DFT results

Calculations on SnZn2O3 [C2] with SevenNet-l3i5 (machine-learned potential) yield an atomic volume of 14.5 Å³ per atom.
Calculations on PbSSeSn [P4/mmm, #123] with r2SCAN meta-GGA yield a ρ of 6.707 g/cm³, an average nearest-neighbor distance of 2.998 Å, a unit-cell parameter a of 4.240 Å, a cell parameter along the c axis of 6.019 Å and an average of the 6 shortest interatomic distances from the Sn site of 3.002 Å.
With r2SCAN meta-GGA, we obtain for Cs4F12MnNi3 [R-3m, #166] a formation energy per atom of -2.71 eV atom⁻¹.
With DFT (PBEsol), we obtain for MoCr3 [Cmmm] (+3% uniaxial strain along [010]) an atomic volume of 12.4 Å³ per atom.
With DFT (PBEsol), we obtain for pyrite-type Bi2Pt a N(E) within ~0.4 eV of EF of 0.364 states/eV per atom.
With MS2, we obtain for GeNi2Pd2Si3 [Pm, #6] (remark: doubtful: it includes the strain energy of another functional's geometry) a formation energy per atom of -0.36 eV atom⁻¹.
With EAM (force field), we obtain for Co2Fe3Pd2 [R3m, #160] a lowest optical-branch frequency at the BZ center (negative for an imaginary mode) of 44.34 cm^-1.
Calculations on GeMoO5 [Pmn2_1, #31] (+1.5% uniaxial strain along [010]) with PET-OMat-S (machine-learned potential) yield an E_strain of 2.771 meV/atom and a uniaxial tensile stress (negative in compression) of 4.726 GPa.
Calculations on InPdSn [Amm2, #38] with PET-OMat-S (machine-learned potential) (remark: without LO-TO splitting) yield a highest-frequency Γ mode without LO–TO splitting of 137 cm^-1.
With PBE+D3(BJ), we obtain for Bi2S3Sb [P3m1, #156] an atomic volume of 25.9 Å³ per atom.
Calculations on AlAs4Ga4P [R3m, #160] (+1% biaxial strain in the (0001) plane) with SevenNet-0+D3(BJ) (machine-learned potential) yield an E_strain of 1.727 meV/atom and a mean in-plane stress σ∥ (positive = tensile) of 1.236 GPa.
With GFN1-xTB (tight binding), we obtain for SnSi11 [P-4m2] a shear modulus (VRH average) of 41.28 GPa, a Young's modulus E in the Hill approximation of 106.0 GPa, a single-crystal elastic constant C11 of 144.9 GPa, a single-crystal elastic constant C12 of 37.49 GPa and a single-crystal elastic constant C13 of 61.60 GPa.
Calculations on MoO8Ta2V [Cm, #8] (-0.5% biaxial strain in the (001) plane) with DFT (PBE) yield a magnetic moment per atom of 0.25 μB per atom.
Calculations on a freestanding sheet of GeHfSiTe8Zr (+2% uniaxial strain along a shortest lattice vector) with optB88-vdW yield a hole effective mass mh* harmonically averaged over directions of 0.384 m₀.
With GW (G₀W₀@PBE), we obtain for Al3AsP2 [P3m1, #156] a calculated min. direct gap of 3.158 eV.
When Te (P3121) is measured, the volume is 33.94 Å³/atom (diffraction). Calculations on Te [C2/m, #12] with MACE-MPA-0 (machine-learned potential) (remark: doubtful: it relaxed to a cell whose proportions differ from the given one's by over 8%) yield an atomic volume of 32.6 Å³ per atom.